YbAgGe (P-62m): calculated and measured properties

Volume
- calculated, PBE: 21.15 Å³/atom
- calculated, MACE-MPA-0 (machine-learned potential): 21.44 Å³/atom
- calculated, LDA: 19 Å³/atom
- calculated, vdW-DF-cx: 19.97 Å³/atom
- calculated, r²SCAN0: 19.84 Å³/atom
- calculated, r²SCAN+D3: 20.16 Å³/atom
- calculated, PBEsol: 19.9 Å³/atom
- calculated, rev-vdW-DF2: 20.53 Å³/atom
- calculated, PBE0: 21.55 Å³/atom
- calculated, r2SCAN: 20.61 Å³/atom
- calculated, revPBE+D3: 19.81 Å³/atom
- calculated, BEEF-vdW: 21.76 Å³/atom
- calculated, HSE06: 21.6 Å³/atom
- calculated, optB86b-vdW: 20.43 Å³/atom
- lab: 19.81 Å³/atom (diffraction)

C11
- calculated, PBE: 99.7 GPa
- calculated, AM05: 118 GPa
- calculated, LDA: 134 GPa
- calculated, BLYP: 76.3 GPa
- calculated, r²SCAN+D3: 118 GPa
- calculated, rVV10: 97 GPa
- calculated, OFR2: 120 GPa
- calculated, SCAN: 120 GPa
- calculated, revPBE: 90.5 GPa
- calculated, rev-vdW-DF2: 109 GPa
- calculated, PBEsol: 120 GPa
- calculated, BEEF-vdW: 86.8 GPa
- calculated, r2SCAN: 113.3 GPa
- calculated, optB88-vdW: 102 GPa
- lab: 61.8 GPa (hexagonal, single crystal, 4.2 K, zero field, ultrasonic phase comparison)

Density
- calculated, PBEsol: 9.84 g/cm³
- calculated, r2SCAN: 9.49 g/cm³
- lab: 9.801 g/cm³ (ZrNiAl type, single crystal, 298 K, from room-temperature lattice constants)